Compound	Space group	Theory	Remark	Theoretical band gap [eV]	observed
MgGa2GeN4	No. 36	DFT-r2SCAN	-	2.49	-
KCuS	No. 62	DD-r2SCANH with spin-orbit coupling	-	3.88	-
SnI2	No. 136	DFT-HSE06	-	1.59	SnI2 (C2/m): optical gap 2.57 eV (the direct exciton band, at 13 K, by polarised reflectivity, on a single crystal)
Rb2Pt	No. 224	DFT-HSE06	-	1.18	-
NaAgGaAlO4	No. 4	DFT-HSE06	-	2.88	-
BePO2N	No. 4	DFT-HSE06	-	7.78	-
Mg7Si2Bi2	R-3m	DFT-HSE06	-	0.63	-
BaNd2PdO5	No. 127	an optimally tuned hybrid	4f levels left out	4.49	-
tetragonal AgI	P4/nmm	DFT-HSE06	-	2.38	AgI (phase not stated): band gap 2.82 eV
RbLuF4	No. 62	DFT-HSE06	-	8.75	-
Ca2Mg6SnN6	R-3	DFT-r2SCAN	-	1.72	-
Tl3Ir5Te10	No. 12	DFT-HSE06	-	0.00	-